Computed values

Within GGA-PBEsol, CaPb2Te3 (space group P-3m1, #164) is found to have a V/N of 32.8 Å^3/atom. Within GGA-PBEsol, InAu2Sb (space group P-1) is found to have a V/N of 21.4 Å^3/atom. Within HSE06 hybrid DFT, AgCuAl2S4 (space group I-42m, #121) (+1% equibiaxial strain in (001)) is found to have a theoretical energy gap of 2.56 eV. Pt2Al (space group Pnma, #62) was studied in GGA-PBEsol, where its V/N equals 14.4 Å^3/atom. Mn2CoPd3 (space group Cmmm, #65) was studied in SevenNet-l3i5 (machine-learned potential), where its GH equals 44.38 GPa, its E_Hill equals 118.2 GPa, its Hill-averaged Poisson ratio equals 0.331, its polycrystalline longitudinal sound velocity equals 4.341 km/s, its polycrystalline transverse sound velocity equals 2.180 km/s and its Debye characteristic temperature from elastic data equals 298.7 K. Within WC, CrAlF6 (space group R-3, #148) is found to have a me* of 3.25 m0. Within MACE-MPA-0 (machine-learned potential), CsCdAs3O6 (space group R3) is found to have a V/N of 21.7 Å^3/atom. Within PET-OMAD-S (machine-learned potential), In6AlAs5Sb2 (space group R3m, #160) is found to have a GH of 23.39 GPa, an E_Hill of 60.70 GPa, a C11 of 84.36 GPa, a C12 of 34.00 GPa, a C13 of 29.29 GPa and a C33 of 95.57 GPa. Within r2SCAN meta-GGA, Hf4MoGe3 (space group I4/mcm, #140) is found to have a D(E) averaged from about 0.4 eV below to about 0.4 eV above EF of 0.481 states/eV per atom, a GH of 74.93 GPa, an E_Hill of 194.3 GPa, a C11 of 301.1 GPa, a C12 of 116.6 GPa and a C13 of 80.07 GPa. Ba2TlNbO6 (space group C2/m, #12) was studied in rev-vdW-DF2 (remark: doubtful: it includes the strain energy of another functional's geometry), where its relative total energy (I4/m phase taken as zero) equals 0.070 meV/atom. Al2B3N3P2 (space group R3m) was studied in HSE06 hybrid DFT, where its theoretical energy gap equals 0.00 eV. Zn2Fe3Ge (space group R-3m) (spins parallel) was studied in GGA-PBEsol, where its a equals 4.850 Å, its c-axis length equals 11.31 Å, its mass per unit volume equals 8.017 g/cm3 and its mean distance to the closest neighbouring atom equals 2.473 Å. orthorhombic ZnGeN2 (space group Pna21) was studied in r2SCAN meta-GGA, where its a equals 5.453 Å, its unit-cell edge length b equals 6.434 Å, its c-axis length equals 5.193 Å, its mass per unit volume equals 6.052 g/cm3, its mean distance to the closest neighbouring atom equals 1.900 Å and its minimum first-shell coordination distance d_min of Ge equals 1.855 Å. Experiment gives it a = 5.454, b = 6.441, c = 5.194 Å (diffraction, on the paper's own axes). C6H6BrN (space group P2_1/m, #11) was studied in PET-OMAD-S+D3(BJ) (machine-learned potential), where its softest optical mode frequency at q = 0 (negative if unstable) equals 17.41 cm^-1. BaSrSbBr (space group R3m, #160) was studied in GGA-PBEsol (remark: doubtful), where its static dielectric constant κ equals 15.5. Within DFT-LDA, C2MgN2Se2 (space group P2_1/c, #14) is found to have a harmonic average of the effective mass of holes over crystal directions of 1.370 m0.